First-principles data

formula  symmetry  case  observed  theory  remark  result
AuYTe2  P-3m1  -  -  AM05+U  doubtful: the cell is unstable against strain in DFT  elastic stiffness coefficient c11 82.75 GPa; elastic stiffness coefficient c12 44.33 GPa; elastic stiffness coefficient c13 51.05 GPa; elastic stiffness coefficient c33 109.8 GPa; elastic stiffness coefficient c44 2.18 GPa
CdTi4SiC2  P-6m2  using the Ti4InSiC2 cell parameters  -  r²SCAN  -  average DOS within approximately ±0.2 eV of the Fermi level 0.399 states/eV per atom; isotropic shear modulus μ (Hill approximation) 97.62 GPa; Young's modulus (Voigt–Reuss–Hill average) 238.9 GPa; elastic stiffness coefficient c11 291.9 GPa; elastic stiffness coefficient c12 74.60 GPa; elastic stiffness coefficient c13 70.86 GPa
Ni2Ag3  I4/mmm  -  -  r²SCAN  -  K0 127 GPa
MoMn4Ti  F-43m  -  -  PET-OMat-S (machine-learned potential)  -  lowest ω_opt(Γ) (< 0 if imaginary) 121.3 cm-1
Zn4O3S  I-42m  -0.8% uniaxial deformation along [110]  -  HSE  -  cell parameter a 4.796 angstrom; lattice parameter c 9.503 angstrom; density 5.191 g/cm³; ⟨dNN⟩ 2.035 angstrom; smallest first-neighbour distance of oxygen 1.993 angstrom; longest O bond length in the first coordination shell 2.021 angstrom
UBa2Na2O2S4  P-1  +2.4% uniaxial deformation along [001]  unstrained UBa2Na2O2S4 (P-1): volume 22.92 Å³/atom (100 K, diffraction)  GGA-PBEsol  -  volume 23 A^3/atom
Cu3NiCo  Fmm2  Fmm2-type ordering  -  PET-OMat-S (machine-learned potential)  -  volume 11 A^3/atom
Ba2MgN6Ge6O6  R-3  -  -  r²SCAN  -  hole effective mass mh* harmonically averaged over directions 2.048 mₑ
anti-rutile dititanium nitride  -  under biaxial strain of +2.4% in the (110) plane  unstrained Ti2N (P42/mnm): volume 12.37 Å³/atom (diffraction)  GFN1-xTB (tight binding)  -  volume 13 A^3/atom
In2Ni5  Cccm  -  -  r2SCAN-L  doubtful: it includes the strain energy of another functional's geometry  formation enthalpy -0.1 eV per atom
CsCl-type LaIn  -  using the MgLa cell parameters  -  r²SCAN  -  average DOS within approximately ±0.2 eV of the Fermi level 0.468 states/eV per atom; mean Fermi speed 4.177 10⁵ m/s; isotropic shear modulus μ (Hill approximation) 21.51 GPa; Young's modulus (Voigt–Reuss–Hill average) 56.24 GPa; elastic stiffness coefficient c11 60.69 GPa; elastic stiffness coefficient c12 42.63 GPa
MnLi2Cl4  I-42m  (001) in-plane biaxial strain of +2.4%, no out-of-plane cell relaxation  -  WC  -  largest atomic spin magnetic moment 4.288 Bohr magnetons